Simulation summary

Crystal  Symmetry  System  Method  Remark  Result  experiment
TbTeI  Pmmn  (013) surface  r²SCAN+rVV10  -  γ_surf 0.24 J/m²  -
Sr2CaAlO4F  Ima2  (010) facet  r2SCAN  -  γ_surf 1.11 J/m²  -
IrPS  P213  -  r²SCAN+rVV10  -  crystallographic density D_x 9.38 g cm⁻³; energy relative to competing phases 14 meV/atom; atomization energy per atom 5.62 eV/atom  IrPS (pyrite type): density 9.4 g/cm³ (298 K, X-ray density)
Cu16Zn8Sn7GeS32  Cm  -  r²SCANh  -  volume 19.7 Å^3/atom  -
Zr12AgAl3  P4/mmm  -  r2SCAN  -  magnetic moment per atom 0.00 μ_B/atom  -
Pr2Mn4Co13  R3m  (01-12) facet  r2SCAN  -  γ_surf 1.76 J/m²  -
double perovskite Sr2LaBiO6  -  (111) facet  r²SCAN+rVV10  -  γ_surf 1.13 J/m²  -
Cd4Te3Se  I-42m  -  HSE06  -  computed bandgap 1.49 eV  -
Sr12MgCo5Si12O42  P1  -  r²SCAN+U  -  shear modulus 44 GPa; modulus of elasticity 114 GPa  -
BaAg2Mn(AsO4)2  P-3  -  r²SCAN+rVV10  -  maximum atomic magnetic moment μ_max 4.20 μB; spontaneous magnetization 0.00 T; energy of the lowest non-ferromagnetic order relative to the ferromagnetic state -4 meV per magnetic atom  -
MnGa2S4  I-4  (100) facet  r2SCAN  -  γ_surf 0.64 J/m²  -
ScPd8  I4/mmm  -  r²SCAN+rVV10  -  bulk modulus 183 GPa  -
Hf2ZrN4  Cmcm  (023) surface  r2SCAN  -  γ_surf 1.73 J/m²  -
Sc2Au  Pnma  -  r2SCAN  -  lowest antisite pair formation energy 2.59 eV  -
Tm2TeS2  Immm  -  derived from a search for surface states (r²SCAN+rVV10)  may differ on a face or cut of like energy; 4f levels left out  bulk bandgap retention at the surface with a semilocal functional 100 %  -
CaGe3O4  P-62c  -  r2SCAN  -  E_f -1.78 eV/atom  -
Sc6Ru7Al16  Fm-3m  (210) surface  r²SCAN+rVV10  -  γ_surf 2.11 J/m²  -
Pb2ZrTiO6  P4mm  -  the study of doping limits (r²SCAN, against HSE06's band edges)  -  n-type doping limit below the conduction band minimum 0.92 eV; VBM-referenced Fermi energy at the hole-doping limit 0.95 eV  -
1T-TiSe2  -  -  r²SCAN+rVV10  -  volume 22.1 Å^3/atom  volume 21.60 Å³/atom (diffraction)
KFeTi3O8  Cm  -  PBEsol with ACBN0's U's  -  average ACBN0 Hubbard U on the p orbitals of the most electronegative anion 7.2 eV  -
Zr4GaN2  P63/mmc  -  PBEsol  -  volume 15.9 Å^3/atom  -
Ru5CuAl6  Immm  (112) facet  RPBE  -  γ_surf 2.17 J/m²  -
Sc5SbTe5  C2/m  interstitial Cl  r²SCAN+rVV10  -  Cl binding energy (one added atom) 0.62 eV; partial atomic volume of a single added Cl atom 15.8 Å³; net spin moment change of the simulation cell after inserting one chlorine atom 0.00 μB  -
LiUNbO6  P21/c  -  HSE06  -  computed min. direct gap 3.87 eV  -